DFT results

In experiments on ZnTe (P63mc), the volume is 27.59 Å³/atom (diffraction). Calculations on wurtzite zinc telluride with r2SCAN+D3(BJ)-ATM yield a V/N of 28.2 Å^3/atom. Calculations on a Ta atom occupying a Nb lattice site in niobium monosulfide (P-6m2, hexagonal) (25% Ta) with BLYP yield a DOS within ~0.4 eV of E_F of 0.677 states/eV per atom. Calculations on In4AlSb5 (R3m) with PBEsol yield a calculated band gap of 0.00 eV. Calculations on ordered SbSn1.75Ge0.25 (P2, monoclinic) with PBEsol yield a formation enthalpy of 0.03 eV atom⁻¹. With PBE, we obtain for ordered Hf0.5Ti0.5Si(010) (P21/m, monoclinic) (7.4 Å film) a DOS within ~0.2 eV of E_F of 0.576 states/eV per atom. Calculations on a neutral Ge vacancy in AuGaGeTe4 (I-4) (35-atom cell, from the pure elements) with PBE yield an E_form of 1.90 eV. Calculations on a two-dimensional crystal of indium(I) bromide (Cmcm, orthorhombic) (1 layer) with rev-vdW-DF2 yield a cleaving energy of 0.32 J m-2. Calculations on Mo substituting for Mn (site 1 of 2) in Mn4Al11 (P-1) (1 in 8) with BLYP (remark: doubtful: the moment doesn't fit the electron count, so bands are partly filled on this k-mesh) yield a net spin magnetization integrated over the cell of 3.111 Bohr magnetons and a largest local magnetic moment (spin contribution) of 1.573 Bohr magnetons. Calculations on GaAl5(100) (C2/m, monoclinic) (18.1 Å film) with PBEsol yield an E_vac − E_F of 4.27 eV. With r2SCAN, we obtain for W2MoSi6(001) (C222, orthorhombic) (19.8 Å film) an E_surf of 2.09 J m-2. With r2SCAN, we obtain for NiAs-type nickel(II) telluride (P63/mmc, hexagonal) (under +0.5% of biaxial strain in the (0001) plane) a DOS within ~0.4 eV of E_F of 0.611 states/eV per atom. Calculations on ZrGeSi(110) (F222, orthorhombic) (4.4 Å film) with PBEsol yield a calculated band gap of 0.00 eV.